DFT results

BiPb2TaO6 (C2/m); PBEsol; volume 15 Å³/atom
ZnHgS2 (P3m1); PBE+D3(BJ); mean electron mass 0.07 m_e
MoWB4 (P-3m1), ordered P-3m1 structure with 0% unlike-atom pairs; SCAN; density of states within about 0.4 eV of the Fermi level 0.268 states/eV per atom
Nb2CIn MAX phase (P63/mmc); PBEsol; lowest optical phonon at the zone centre (negative if imaginary) 68.26 cm⁻¹
Li2S (Pnma); vdW-DF-C09; mean electron mass 0.80 m_e
Hg2La (P6/mmm); PET-OMat-S (machine-learned potential); lowest optical phonon at the zone centre (negative if imaginary) 33.74 cm⁻¹
wurtzite HgTe (P63mc); PBE (remark: doubtful); volume 37 Å³/atom; vs observed: HgTe (F-43m): volume 33.70 Å³/atom (diffraction)
B2 MgAg (Pm-3m); WC; density of states within about 0.2 eV of the Fermi level 0.286 states/eV per atom; mean Fermi velocity 12.88 10⁵ m/s